r²SCAN predicts that a neutral magnesium monovacancy (VMg) (next to 3 Ga and 6 Mg) in Ga₂Mg₃Ba [P-1, triclinic] (36-atom cell, from the pure elements) has a defect formation energy of 1.26 eV.
r2SCAN+rVV10 predicts that Ru substituting for Hf in HfSe3 [P21/m] (1 in 8) has a theoretical widest gap near the Fermi level of 0.535 eV and a theoretical gap between filled and empty levels of 0.535 eV. Measurements on undoped HfSe3 (P21/m) find a band gap of 1.02 eV.
r2SCAN+D3(BJ) gives a neutral Zr vacancy in HfZrS4 [C2/c] (36-atom cell, from the pure elements) a defect formation energy of 9.24 eV.
r²SCAN gives a tantalum-for-niobium substitution (TaNb) (site 2 of 5) in CrNb₅CN₅ [Pm, monoclinic] (1 in 10) (remark: not the ground state) a lattice constant a of 4.375 Å, a lattice constant b of 4.377 Å, a lattice constant c of 7.005 Å, a mean distance from the doped site to its 6 nearest neighbours of 2.204 Å and a change in volume per atom of -0.098 %.
SOGGA gives the (100) surface of TlSbO4 [Cmmm] (10.3 Å film) a surface energy of 1.66 J/m2.
GGA-PBEsol gives NiSnO3 [R3c] a largest spin moment on one atom of 1.388 μB.
GGA-PBEsol predicts that Ga₅AgMg₄ (110) [P4/mmm, tetragonal] (8.4 Å film) has a work function of 3.98 eV.
GLLB-SC predicts that Zn₂SiGeP₄ [I-4, tetragonal] has a theoretical band gap of 1.99 eV.
PBEsol+D3(BJ) gives the (10-10) surface of Cs3ClBr2 [P-3m1] (13.0 Å film) a theoretical smallest direct gap of 3.433 eV.
DFT-LDA gives GaAlIn₃P₅ [Pm, monoclinic] (remark: doubtful: it includes the strain energy of another functional's geometry) an energy of formation of -0.30 eV/atom.
MACE-MPA-0 (machine-learned potential) predicts that Sc4AsSe4 [I4/m] (remark: without LO-TO splitting) has a top optical phonon of 224 cm-1.
r²SCAN gives CuAgSrGe₂ [I-4m2, tetragonal] a density of states within about 0.4 eV of the Fermi level of 0.316 states/eV per atom.
HSEsol+SOC predicts that Zr₂Hf₃C₂N₃ [C2/m, monoclinic] has a density of states within about 0.4 eV of the Fermi level of 0.188 states/eV per atom.
r²SCAN gives Al substituting for Pt in HfPtSi [Pnma] (1 in 8) a theoretical gap between filled and empty levels of 0.000 eV.
r2SCAN+D3(BJ) predicts that a neutral calcium-on-aluminum antisite (CaAl) in AlMg₄Ca₅ [P4/mmm, tetragonal] (40-atom cell) has a density of states within about 0.4 eV of the Fermi level of 0.710 states/eV per atom.
rev-vdW-DF2 gives PtTiZr₂S₈ [P2/m, monoclinic] an energy of formation of -1.28 eV/atom.
r2SCAN+rVV10 predicts that PtSnTiSe₆ [P312, trigonal] has an energy of formation of -0.66 eV/atom.
r²SCAN predicts that a magnesium-for-copper substitution (MgCu) in L1₁-ordered CuPt (1 in 16) has a lattice constant a of 2.734 Å, a lattice constant c of 12.71 Å, a mean distance from the doped site to its 12 nearest neighbours of 2.724 Å and a change in volume per atom of 0.810 %.
GGA-PBEsol gives Sc₂YTe₄ [C2/m, monoclinic] an elastic Debye temperature of 226.1 K.
PET-OMAD-S (machine-learned potential) gives Al₂SiTe [I-42d, tetragonal] a lowest optical phonon at the zone centre (negative if imaginary) of 69.18 cm⁻¹.
HSE gives BeCsCl₃ [C2/m, monoclinic] an energy of formation of -1.84 eV/atom.
TM gives YTlSSe [P63mc] (remark: doubtful: it includes the strain energy of another functional's geometry) an energy of formation of -1.50 eV/atom.
rMS-RPBEl predicts that a (100) slab of titanium monoboride (TiB) [Cmcm, orthorhombic] (9.8 Å film) (remark: doubtful: it includes the strain energy of another functional's geometry) has a surface energy of 3.23 J/m2.
r²SCAN predicts that Sr₅N₂S₂ [C2/m, monoclinic] (remark: without LO-TO splitting) has a top optical phonon of 381 cm-1.
mBEEF predicts that a neutral Al vacancy (12-fold site) in Hf3CrAl2C2 [P3m1] (32-atom cell) has a density of states within about 0.4 eV of the Fermi level of 0.373 states/eV per atom, a spin polarisation near the Fermi level of -12.68 %, a net spin moment of the cell of 7.176 μB and a largest spin moment on one atom of 2.469 μB.
r²SCAN gives Zn substituting for As in Sr5BiAs2 [Fmmm] (1 in 8) (remark: doubtful: the result may have an error that comes from the set-up or the analysis) a mean distance from the doped site to its 8 nearest neighbours of 3.271 Å.
HSE gives a (010) slab of barium orthosilicate (Ba₂SiO₄) [P2₁/m, monoclinic] (8.5 Å film) a mean distance to the nearest neighbour of 1.909 Å, a distance between the film's outermost nuclei of 7.957 Å and a shortest distance between two atoms of 1.616 Å.
GGA-PBEsol gives Rh₃Cr (311) [Pm-3m, cubic] (6.8 Å film) a mean distance to the nearest neighbour of 2.502 Å, a distance between the film's outermost nuclei of 5.393 Å and a shortest distance between two atoms of 2.395 Å.
GGA-PBEsol gives W₃TiN₄ (100) [Imm2, orthorhombic] (5.7 Å film) a work function of 4.47 eV.
GGA-PBEsol gives InCuMgTe₃ [Cm, monoclinic] a theoretical smallest direct gap of 0.476 eV.
PBEsol+SOC gives a cobalt-for-silicon substitution (CoSi) in Al₃Fe₂Si [Fd-3m, cubic] (1 in 4) a density of states within about 0.4 eV of the Fermi level of 0.782 states/eV per atom, a net spin moment of the cell of 3.06 μB, a largest spin moment on one atom of 1.185 μB and a largest orbital moment on one atom, in size of 0.111 μB.
GGA-PBEsol gives a neutral arsenic monovacancy (VAs) in AlB₃P₃As [Pm, monoclinic] (32-atom cell) (remark: doubtful: the moment doesn't fit the electron count, so bands are partly filled on this k-mesh) a net spin moment of the cell of 0.851 μB and a largest spin moment on one atom of 0.212 μB.